Computed values

## CaNb2O6 [Pbcn]
RPBE results
enthalpy of formation: -2.71 eV/atom
expt.: formation enthalpy -2664 kJ/mol (powder, 298.15 K)

## rutile magnesium fluoride [P42/mnm, #136]
PET-MAD (a learned potential that was trained on r2SCAN), at its own relaxed structure and not DFT's results
enthalpy of formation: -3.85 eV/atom
expt.: formation enthalpy -1124.2 kJ/mol (298 K)

## ScSI [Pmmn]
r2SCAN, corrected for spin-orbit coupling results
enthalpy of formation: -1.88 eV/atom

## KIn(TeO3)2 [Pnma, #62]
HSE06 results
enthalpy of formation: -1.36 eV/atom

## cobalt diphosphide [P21/c, #14]
r2SCAN0 results
enthalpy of formation: -0.35 eV/atom

## smithsonite (zinc carbonate) [R-3c, #167]
PBEsol results
enthalpy of formation: -1.49 eV/atom
expt.: formation enthalpy -194.2 kcal/mol (precipitated)

## B2 YAu [Pm-3m, #221]
PET-OMATPES (a learned potential that was trained on r2SCAN), at its own relaxed structure and not DFT's results
enthalpy of formation: -0.95 eV/atom

## zirconium triiodide [Pmmn, #59]
HSE06+D3 results
enthalpy of formation: -1.08 eV/atom
expt.: ZrI3 (phase not stated): formation enthalpy -397.48 kJ/mol (298 K)

## rock-salt YS [Fm-3m]
BLYP results
enthalpy of formation: -2.02 eV/atom

## zircon-type ytterbium phosphate
revTPSS results
enthalpy of formation: -2.81 eV/atom
expt.: formation enthalpy -1937 kJ/mol (powder, 298 K, oxide-melt drop solution calorimetry)

## zinc-blende ZnS [F-43m]
r2SCAN results
enthalpy of formation: -0.99 eV/atom
expt.: formation enthalpy -203 kJ/mol, or -1.05 eV/atom (zinc blende, 298 K)

## rhombohedral CsGeCl3 [R3m]
PBE0 results
enthalpy of formation: -1.43 eV/atom

## HfAg [P4/nmm, #129]
HSE06, corrected for spin-orbit coupling results
enthalpy of formation: -0.11 eV/atom

## LaNi12B6 [Cmc21, #36]
HSEsol results
enthalpy of formation: -0.39 eV/atom

## monoclinic CaSi2O5
LAK results
enthalpy of formation: -3.07 eV/atom
expt.: CaSi2O5 (P-1): formation enthalpy -2483 kJ/mol (by high-temperature oxide melt calorimetry)

## ordered Ba0.5Sr0.5TiO3 [Fm-3m, #225]
vdW-DF2 results
enthalpy of formation: -3.45 eV/atom

## CuV2S4 [Fd-3m]
SCAN results
enthalpy of formation: -0.99 eV/atom

## L12 LaPd3
PBE results
enthalpy of formation: -0.80 eV/atom

## Tl6SI4 [P4/mnc, #128]
r2SCAN+rVV10, corrected for spin-orbit coupling results
enthalpy of formation: -0.57 eV/atom
expt.: formation enthalpy -595 kJ/mol, or -0.561 eV per atom (at 298 K, by electromotive force measurements)

## beta-GeS2 [P21/c]
revPBE results
remark: it relaxed far from the starting structure
enthalpy of formation: -0.34 eV/atom
expt.: formation enthalpy -125 kJ/mol, or -0.431 eV per atom (at 298 K, by fluorine bomb calorimetry)

## o-lithium borohydride
MS2 results
enthalpy of formation: -0.41 eV/atom
expt.: formation enthalpy -190 kJ/mol (at 298 K, by solution calorimetry)

## B2 HoRh
AM05 results
enthalpy of formation: -0.84 eV/atom
expt.: formation enthalpy -174 kJ/mol, or -0.904 eV/atom (298 K, high temperature calorimetry)

## V6O13 [C2/m]
BEEF-vdW results
enthalpy of formation: -2.34 eV/atom
expt.: formation enthalpy -4420 kJ/mol (298 K)

## Ba3Tb2P4S16 [Pbcn, #60]
optB86b-vdW results
enthalpy of formation: -1.26 eV/atom